[r2SCAN+D3(BJ)] YSc5In2N8 (R3m), +3% uniaxial strain along [11-20]: computed Eg = 0.98 eV
[DFT-PBE] GeSi5 (P3m1), -1% uniaxial strain along [0001]: computed Eg = 0.50 eV
[DFT-r2SCAN] CuZnInSb2 (Pmmm), at 6 GPa: computed Eg = 0.00 eV
[WC+SOC] Sr2CaO3 (P-3m1), +2.4% biaxial strain in the (0001) plane, other dimensions held: computed Eg = 3.25 eV
[mBJ] monoclinic ZrO2 (P21/c), -2.25% biaxial strain in the (010) plane: computed Eg = 4.86 eV [lab value: unstrained ZrO2 (P21/c): band gap = 5.3 eV]
[PW91] Hf3NbO8 (P-4m2), +2% biaxial strain in the (001) plane: computed Eg = 0.00 eV
[DFT-r2SCAN] Bi2S3, sheet: computed Eg = 1.41 eV
[r2SCAN+rVV10] MoSn2S6 (C2/m), +2% uniaxial strain along [100], other dimensions held: computed Eg = 0.00 eV
[HSE06@PBE] CdZnSSe (Pmm2), -1.6% biaxial strain in the (001) plane: computed Eg = 1.74 eV [lab value: Cd0.5Zn0.5S0.5Se0.5 (wurtzite, P63mc): band gap = 2.45 eV (film, 300 K, optical transmission)]
[PBE0@PBE] SnO2 (P41212), at 6 GPa: computed Eg = 3.47 eV [lab value: SnO2 (phase not stated) at ambient pressure: band gap = 3.6 eV (macroscopic bulk)]
[rev-vdW-DF2] Pb8S3Se5 (Pm), +0.8% biaxial strain in the (001) plane: computed Eg = 0.40 eV
[TPSS] WMoS4 (P-6m2), +3% biaxial strain in the (0001) plane: computed Eg = 0.36 eV [lab value: unstrained WMoS4 (alloy, P63/mmc): band gap = 1.4 eV (photoluminescence at ambient conditions)]
[DFT-PBE] Pb2RuSnO6 (P4/mmm): computed Eg = 0.00 eV
[DFT-PBEsol] AgYS2 (R-3m), on the lattice of NaYS2: computed Eg = 1.73 eV
[DFT-PBEsol] Li2BiSbS4 (Pmma): computed Eg = 0.00 eV
[DFT-PBEsol] Ag2GaAlO4 (P-3m1): computed Eg = 1.09 eV
[HSE06@PBE] α-Li3N, -0.5% biaxial strain in the (0001) plane: computed Eg = 2.10 eV [lab value: unstrained Li3N (P6/mmm): band gap = 2.2 eV (300 K)]
[vdW-DF] MnFeCo3Ni3 (P-4m2): computed Eg = 0.00 eV
[vdW-DF-cx] GeSe2 (Ibam), on the lattice of SiSe2: computed Eg = 0.36 eV [lab value: unstrained GeSe2 (amorphous, glass): optical gap = 2.24 eV (approximate)]
[DFT-PBE] ZrHfO4 (R-3m): computed Eg = 3.48 eV
[DFT-PBEsol] Cu6Zn (R-3m), +1.5% biaxial strain in the (0001) plane: computed Eg = 0.00 eV
[DFT-r2SCAN] dyscrasite (Ag3Sb) (Pmm2), +2% uniaxial strain along [001]: computed Eg = 0.00 eV [lab value: unstrained Ag3Sb (phase not stated): band gap = 0 eV (metallic, no gap)]
[DFT-PBEsol] In6P4SbAs (C2): computed Eg = 0.00 eV
[DFT-PBEsol] Co2Cu2Al (Imm2): computed Eg = 0.00 eV
[PW91] Zr2CrB2 (P4/mbm), +3% biaxial strain in the (001) plane (remark: not the ground state): computed Eg = 0.00 eV
[PW91] Co2AgCu2 (R-3m), +1.2% biaxial strain in the (0001) plane: computed Eg = 0.00 eV
[HSE06@PBE] BaCaZr2O6 (Cmmm): computed Eg = 4.98 eV
[DFT (LDA)] NaLiClBr (R3m), at 1 GPa: computed Eg = 4.63 eV
[GW (G0W0 from LDA)] SbGaN2 (P3m1): computed Eg = 0.62 eV
[r2SCAN+D3(BJ)] CuCl2 (P-3m1): computed Eg = 0.00 eV
[DFT-r2SCAN] CuAlAsCl (R3m): computed Eg = 1.55 eV
[DFT-r2SCAN] Tl3AsSe3 (R3m): computed Eg = 1.00 eV [lab value: band gap = 1.3 eV]